Computed values

Within HSE06, trigonal tellurium (P3121) is found to have a calculated minimum vertical band gap of 0.618 eV. Measurements on it find a band gap of 0.33 eV (hexagonal).

CdHgZn2S4 (P3m1) (-3% biaxial strain in the (0001) plane, other dimensions held) was studied in r2SCAN, where its calculated minimum vertical band gap equals 0.980 eV.

Within r2SCAN, cubic potassium bismuthide (+2% [110] uniaxial strain, lateral dimensions fixed) is found to have a calculated minimum vertical band gap of 0.639 eV.

Within LDA, Pb3Zr2HfO9 (Amm2) is found to have a calculated minimum vertical band gap of 2.768 eV.

Within HSE06@PBE, Ca2F3Cl (R3m) (under 6 GPa pressure) is found to have a calculated minimum vertical band gap of 7.832 eV.

Within GLLB-SC, the cesium copper chloride CsCu2Cl3 (Cmcm) (+0.8% (001) biaxial strain) is found to have a calculated minimum vertical band gap of 4.630 eV. Experimentally, CsCu2Cl3 (Cmcm) has an optical gap of 4.33 eV (film, 90 K, optical absorption).

the yttrium scandium indium nitride YSc2In3N6 (C2/m) was studied in PBEsol, where its calculated minimum vertical band gap equals 2.115 eV.

Within PBE, the indium selenide In6Se7 (P21/m) (remark: doubtful: the gap is so narrow that the bands may be crossed or inverted) is found to have a calculated minimum vertical band gap of 0.070 eV. Measurements on it find a smallest direct gap of 0.81 eV (20 K, microthermoreflectance).

SiGe (P3m1) (-0.8% biaxial strain in the (0001) plane) was studied in PBEsol0, where its calculated minimum vertical band gap equals 1.803 eV.

ε-iron monosilicide (-1% (111) biaxial strain) was studied in r2SCANh (remark: doubtful: the step to a band edge, which was taken from another method's bands, may not hold here), where its calculated minimum vertical band gap equals 1.000 eV. As measured, unstrained FeSi (cubic FeSi (B20), P213) has a smallest direct gap of 0.07 eV (single crystal, 7 K, spectroscopic ellipsometry).

Cs2MgH2F2 (I4/mmm) (uniaxially strained by -3% along [001]) was studied in r2SCAN, where its calculated minimum vertical band gap equals 4.382 eV.

Within PBE, Ge3Sn3N8 (Pm) is found to have a calculated minimum vertical band gap of 0.537 eV.

Pb2ZrTiO6 (P4/mmm) (at 5 GPa) was studied in TPSS, where its calculated minimum vertical band gap equals 2.272 eV.

Within HSE06, yttrium niobate (Cmmm) is found to have a calculated minimum vertical band gap of 3.824 eV. In the lab, YNbO4 (monoclinic fergusonite, C2/c) shows a band gap of 4.55 eV (powder, UV-vis diffuse reflectance).

Mg3Zn3SSe5 (Cm) (+2.25% (001) biaxial strain, out-of-plane dimension fixed) was studied in HSE06@PBE, where its calculated minimum vertical band gap equals 2.446 eV.

Within HSE06@PBE, NaI (Fm-3m) (+0.8% biaxial strain in the (110) plane) is found to have a calculated minimum vertical band gap of 4.590 eV. In the lab, unstrained NaI (Fm-3m) shows a band gap of 5.9 eV (300 K, Tl-activated scintillator).